First-principles data

We ran r²SCAN on SrRh6GeAs3 (space group P-6m2) and found that its length of lattice vector a is 7.226 angstrom and its unit cell dimension c is 3.836 angstrom.

We ran GGA-PBEsol on the point defect Ba$_{\mathrm{Sr}}$ in orthorhombic Sr$_2$AgCu$_3$Sb$_4$ (space group C222) (1/6 substitution) and found that its length of lattice vector a is 6.484 angstrom, its lattice constant b is 6.494 angstrom, its unit cell dimension c is 10.79 angstrom, its average of the 16 shortest interatomic distances from the doping site is 3.531 angstrom and its relative change in volume per atom is 0.717 %.

We ran r²SCAN on K3Nb2BiO9 (space group P-3m1) and found that its length of lattice vector a is 5.726 angstrom and its unit cell dimension c is 7.018 angstrom.

We ran HSE on the point defect F$_{\mathrm{O}}$ (site 3 of 5) in monoclinic zinc molybdenum oxide (space group C2/m) (1/16 substitution) and found that its length of lattice vector a is 10.33 angstrom, its lattice constant b is 9.232 angstrom, its unit cell dimension c is 7.177 angstrom, its mean separation between the doped site and its nearest neighbour (NN) is 1.982 angstrom and its relative change in volume per atom is -0.206 %.

As measured, WO3 (P6/mmm) has a = 7.298, c = 3.899 Å (diffraction). As measured, WO3 (P21/c) has a density of 7.16 g/cm³ (crystalline, approximate). We ran r²SCAN on hexagonal tungstia (space group P6/mmm) and found that its length of lattice vector a is 7.404 angstrom, its unit cell dimension c is 3.808 angstrom, its mass per unit volume is 6.388 g cm⁻³, its average nearest-neighbour interatomic distance is 1.906 angstrom and its average bond length from O to its 2 closest atoms is 1.906 angstrom.

We ran HSE on trigonal YGaN$_2$ (space group P3m1) and found that its length of lattice vector a is 3.528 angstrom, its unit cell dimension c is 5.470 angstrom, its mass per unit volume is 5.256 g cm⁻³, its average nearest-neighbour interatomic distance is 2.022 angstrom and its minimum interatomic distance is 1.913 angstrom.

When tetragonal LaSc$_2$Ni (space group P4/mmm) is calculated with r²SCAN, the length of lattice vector a is 3.263 angstrom and the unit cell dimension c is 8.583 angstrom.

We ran r²SCAN on the point defect Cl$_{\mathrm{S}}$ (3-fold site) in a sheet of zirconium trisulphide (with 16.7% chlorine) and found that its length of lattice vector a is 3.620 angstrom, its lattice constant b is 5.167 angstrom, its out-of-plane distance between the outermost atoms is 5.887 angstrom, its mean separation between the doped site and its nearest neighbour (NN) is 2.555 angstrom and its relative change in area per atom is -1.184 %.

We ran r²SCAN on the point defect O$_{\mathrm{N}}$ in tetragonal Ti$_6$CN$_2$ (space group P4$_2$/mnm) (1/8 substitution) and found that its length of lattice vector a is 4.959 angstrom, its unit cell dimension c is 9.167 angstrom, its average of the 6 shortest interatomic distances from the doping site is 2.091 angstrom and its relative change in volume per atom is -0.100 %.

When monoclinic InGaAsSb (space group Cm) is calculated with r²SCAN, the length of lattice vector a is 16.11 angstrom, the lattice constant b is 4.301 angstrom and the unit cell dimension c is 10.32 angstrom.

We ran r²SCAN on Hf substituting for Ti in Ti2Nb2C3N (space group R-3m) (1 in 8) and found that its length of lattice vector a is 3.115 angstrom, its unit cell dimension c is 30.59 angstrom, its average of the 6 shortest interatomic distances from the doping site is 2.220 angstrom and its relative change in volume per atom is 1.421 %.

We ran r²SCAN on the point defect Zn$_{\mathrm{Cu}}$ in cubic NbPtCu$_4$ (space group F$\bar{4}$3m) (1/16 substitution) and found that its length of lattice vector a is 6.768 angstrom, its average of the 6 shortest interatomic distances from the doping site is 2.394 angstrom and its relative change in volume per atom is 0.545 %.

When the point defect Ti$_{\mathrm{Nb}}$ (next to 4 Nb and 12 V) in trigonal Nb$_3$V$_8$Mo (space group P3m1) (1/9 substitution) is calculated with r²SCAN, the length of lattice vector a is 5.052 angstrom, the unit cell dimension c is 8.035 angstrom, the average of the 16 shortest interatomic distances from the doping site is 2.969 angstrom and the relative change in volume per atom is -0.283 %.

When the point defect C$_{\mathrm{O}}$ (site 1 of 2) in Rh2O3(II)-type diiron trioxide (space group Pbcn) (1/24 substitution) is calculated with r²SCAN (remark: doubtful: the run may have ended in a false, metastable or unconverged electronic or spin state), the length of lattice vector a is 7.149 angstrom, the lattice constant b is 4.996 angstrom, the unit cell dimension c is 5.167 angstrom, the average of the 4 shortest interatomic distances from the doping site is 1.886 angstrom and the relative change in volume per atom is -7.900 %.

We ran r²SCAN on Ca2Al2O5 (space group Fmmm) and found that its length of lattice vector a is 7.439 angstrom, its lattice constant b is 7.617 angstrom and its unit cell dimension c is 14.45 angstrom.

When the point defect Ag$_{\mathrm{Pt}}$ (next to 8 Pt and 4 V) in tetragonal VCrPt$_6$ (space group P4/mmm) (1/24 substitution) is calculated with GGA-PBEsol, the length of lattice vector a is 3.871 angstrom, the unit cell dimension c is 7.738 angstrom, the average of the 12 shortest interatomic distances from the doping site is 2.742 angstrom and the relative change in volume per atom is 0.327 %.